First-principles data

We ran LDA on GaAl2N3 (P3m1, No. 156) (ordered P3m1 structure with 33% unlike-atom pairs) and found that its lattice constant a is 3.114 Å, its lattice constant c is 15.08 Å, its density is 4.346 g/cm³ and its mean distance to the nearest neighbour is 1.892 Å.
When SnSiC2 (R3m) (+0.8% biaxial strain in the (0001) plane) is calculated with PBEsol, the lattice constant a is 3.349 Å, the lattice constant c is 16.34 Å, the density is 5.361 g/cm³, the mean distance to the nearest neighbour is 1.956 Å, the shortest distance from C to its first shell of neighbours is 1.852 Å and the longest distance from C to its first shell of neighbours is 2.197 Å.
We ran PBE+U on LiYMn2F8 (I422, No. 97) and found that its lattice constant a is 5.281 Å and its lattice constant c is 10.59 Å.
We ran PBE+U on AgFeAlF6 (P42nm) and found that its lattice constant a is 4.966 Å and its lattice constant c is 9.609 Å.
When vacancy-ordered double perovskite Cs2TeCl6 is calculated with PBE, the lattice constant a is 10.77 Å, the density is 3.226 g/cm³, the mean distance to the nearest neighbour is 2.842 Å, the shortest distance from Te to its first shell of neighbours is 2.566 Å and the longest distance from Te to its first shell of neighbours is 2.566 Å. In the lab, it shows a = 10.45 Å (J1_1 (K2PtCl6 type)) and a density of 3.51 g/cm³ (cubic).
When KNaSe (Pnma) is calculated with PBEsol, the lattice constant a is 7.987 Å, the lattice constant b is 4.755 Å, the lattice constant c is 8.663 Å, the density is 2.848 g/cm³ and the mean distance to the nearest neighbour is 3.038 Å. As measured, it has a = 8.063, b = 4.817, c = 8.651 Å (Guinier X-ray powder diffraction, on the paper's own axes).
When ordered InSe0.5S0.5 (Pm, No. 6) (ordered Pm structure with 50% unlike-atom pairs) is calculated with PBE+D3(BJ), the lattice constant a is 6.851 Å, the lattice constant b is 3.959 Å, the lattice constant c is 16.53 Å, the density is 5.093 g/cm³, the mean distance to the nearest neighbour is 2.583 Å and the β of the conventional cell is 97.66 °.
When Mg2Pb (Fm-3m) (at 2 GPa) is calculated with r2SCAN, the lattice constant a is 6.724 Å, the density is 5.589 g/cm³, the mean distance to the nearest neighbour is 2.912 Å, the shortest distance from Pb to its first shell of neighbours is 2.912 Å, the longest distance from Pb to its first shell of neighbours is 2.912 Å and the change in volume is -4.192 %. Measurements on Mg2Pb (antifluorite, Fm-3m) at ambient pressure find a = 6.85 Å and a density of 5.1 g/cm³.
When Sn2GaTaO6 (P4/mmm, No. 123) is calculated with PBE, the lattice constant a is 3.996 Å, the lattice constant c is 8.021 Å, the density is 7.572 g/cm³ and the mean distance to the nearest neighbour is 2.123 Å.
We ran PBE on ordered AlAs0.5Sb0.5 (R3m, No. 160) (biaxially strained by -2% in the (11-20) plane) and found that its lattice constant a is 4.178 Å, its lattice constant c is 20.33 Å, its density is 3.998 g/cm³, its mean distance to the nearest neighbour is 2.509 Å, its shortest distance from Sb to its first shell of neighbours is 2.603 Å and its longest distance from Sb to its first shell of neighbours is 2.646 Å.
We ran PBE on SrAl2HfO6 (Imm2, No. 44) (uniaxial strain ∥ [100]: -4.5%) and found that its lattice constant a is 5.142 Å, its lattice constant b is 7.636 Å, its lattice constant c is 5.300 Å, its density is 6.640 g/cm³, its mean distance to the nearest neighbour is 1.966 Å and its shortest distance from Sr to its first shell of neighbours is 2.314 Å.
When ordered Ge1.5Si1.5N4 (P-6, No. 174) (biaxially strained by -1.5% in the (0001) plane) is calculated with PBEsol, the lattice constant a is 7.745 Å, the lattice constant c is 3.028 Å, the density is 4.372 g/cm³, the mean distance to the nearest neighbour is 1.760 Å, the shortest distance from Ge to its first shell of neighbours is 1.824 Å and the longest distance from Ge to its first shell of neighbours is 1.851 Å.